Simulation summary

| compound | space group | functional | result | observed |
|---|---|---|---|---|
| berndtite (tin disulfide) | P-3m1 | DFT-r2SCAN | elastic constant C33 12.5 GPa; elastic constant C44 4.6 GPa; elastic constant C66 46.8 GPa | C33 = 39 GPa (2H (also labelled 1T), trigonal berndtite, single crystal, 295 K, rho*v_L^2 from time-domain Brillouin scattering velocity) |
| CeCu2Si2 | I4/mmm | revPBE | elastic constant C33 179 GPa; elastic constant C44 89.0 GPa; elastic constant C66 63.3 GPa | - |
| AlB2-type chromium diboride | P6/mmm | rVV10 | elastic constant C33 431 GPa; elastic constant C44 151 GPa; elastic constant C66 231 GPa | C33 = 343.3 GPa (single crystal, 300 K, rectangular parallelepiped resonance), C44 = 143.1 GPa (single crystal, 300 K, rectangular parallelepiped resonance), C66 = 233.2 GPa (single crystal, 300 K, rectangular parallelepiped resonance) |
| hcp rhenium | - | rVV10 | elastic constant C33 651 GPa; elastic constant C44 150 GPa; elastic constant C66 168 GPa | C33 = 682.7 GPa (single crystal, 300 K), C44 = 161 GPa (single crystal), C66 = 171.4 GPa (hexagonal, single crystal, 298 K) |
| magnesium plumbide | Fm-3m | BLYP | elastic constant C33 53.2 GPa; elastic constant C44 24.4 GPa; elastic constant C66 24.4 GPa | C44 = 30.9 GPa |
| alpha-beryllium hydride | Ibam | RPBE | elastic constant C33 79.8 GPa; elastic constant C44 29.2 GPa; elastic constant C66 19.7 GPa | - |
| rock salt europium telluride | - | DFT-r2SCAN | elastic constant C33 96.1 GPa | - |
| scheelite-type lead molybdate | - | optB88-vdW | elastic constant C33 94.7 GPa; elastic constant C44 26.8 GPa; elastic constant C66 40.1 GPa | C33 = 95.2 GPa (experiment of Gabrielyan 1975), C44 = 26.7 GPa (wulfenite, 298 K), C66 = 33.7 GPa (wulfenite, 298 K) |
| phenacite (beryllium silicate) | - | PBE0 | elastic constant C33 403 GPa; elastic constant C44 92.0 GPa; elastic constant C66 97.2 GPa | C33 = 391 GPa (phenacite, single crystal, 298 K), C44 = 91.4 GPa (phenacite, single crystal, 298 K) |
| Ti2AlC MAX phase | - | MS2 | elastic constant C33 296 GPa; elastic constant C44 122 GPa; elastic constant C66 132 GPa | - |
| rhombohedral antimony telluride | R-3m | vdW-DF3-opt2 | elastic constant C33 44.3 GPa; elastic constant C44 30.8 GPa; elastic constant C66 28.9 GPa | - |
| zirconium dodecaboride | Fm-3m | r2SCAN+D3 | elastic constant C33 457 GPa; elastic constant C44 273 GPa; elastic constant C66 273 GPa | C44 = 265 GPa (low-temperature measurement) |